{"formula": "Na2ZnGeS4", "sg": "I-4, No. 82", "xc": "r2SCAN, of the electrons alone, at long wavelengths", "refractive index": 2.079, "birefringence": 0.001}
{"formula": "chalcopyrite MgGeP2", "xc": "DFT (r2SCAN)", "formation energy [eV per atom]": -0.40}
{"formula": "SbBO3", "sg": "P21, No. 4", "case": "gap: HSE06, wavelength: 589, thickness: 500", "xc": "r2SCAN with independent particles and HSE06's gap, at long wavelengths", "long-wave refractive index by independent particles": 1.92, "long-wave birefringence by independent particles": 0.193}
{"formula": "Ba2CdH6 (barium cadmium hydride)", "sg": "Fm-3m, No. 225", "case": "gap: own, wavelength: 589, thickness: 500", "xc": "r2SCAN with independent particles and LDA's gap", "electronic permittivity by independent particles": 6.04}
{"formula": "HfCu2 intermetallic", "sg": "I4/mmm, No. 139", "xc": "DFT (r2SCAN)", "volume [Å³ per atom]": 14.8}
{"formula": "Ba2CuWO6 (barium copper tungsten oxide)", "sg": "I4/mmm, No. 139", "xc": "DFT (r2SCAN)", "density [g/cm³]": 7.61, "energy above competing phases [meV/atom]": 10, "cohesive energy [eV/atom]": 5.80}
{"formula": "α-quartz GeO2", "lab value": "band gap 6.6 eV (hexagonal, quartz type)", "xc": "evGW0", "calculated band gap [eV]": 7.10}
{"formula": "ZnN4H8Cl2", "sg": "C2/m, No. 12", "xc": "r2SCAN+D4", "density [g/cm³]": 2.40}
{"formula": "YSc2Zr2Si3 (yttrium scandium zirconium silicide)", "sg": "Cmcm, No. 63", "xc": "DFT (r2SCAN)", "calculated band gap [eV]": 0.00}
{"formula": "Ba2(O2)F2", "sg": "C2/m, No. 12", "case": "gap: HSE06, wavelength: 589, thickness: 500", "xc": "DFT (r2SCAN)", "calculated Kane energy of the transition across the least direct gap [eV]": 0.00}
{"formula": "Sr2MgO2Cl2", "sg": "I4/mmm, No. 139", "xc": "r2SCAN+rVV10", "volume [Å³ per atom]": 17.7}
{"formula": "NaLiBa2Sb2 (sodium lithium barium antimonide)", "sg": "Pmmn, No. 59", "xc": "DFT-PBE", "density [g/cm³]": 4.47, "energy above competing phases [meV/atom]": 28, "cohesive energy [eV/atom]": 2.87}
{"formula": "KNa2Al3F12 (potassium sodium aluminum fluoride)", "sg": "C2, No. 5", "xc": "DFT (r2SCAN)", "static dielectric constant": 4.8}
{"formula": "Ti2GaO (titanium gallium oxide)", "sg": "P63/mmc, No. 194", "xc": "r2SCAN+rVV10", "density [g/cm³]": 5.98, "energy above competing phases [meV/atom]": 108, "cohesive energy [eV/atom]": 5.56, "states at Fermi level [per eV per atom]": 0.67}
{"formula": "Sc2AsS", "sg": "R-3m", "xc": "DFT (r2SCAN)", "resistivity at 300 K of a square wire 8 nm wide in r2SCAN [μΩ cm]": 37.3}
{"formula": "TaSiAs", "sg": "P4/nmm, No. 129", "lab value": "volume 16.03 Å³/atom (diffraction)", "xc": "rev-vdW-DF2", "volume [Å³ per atom]": 16.2}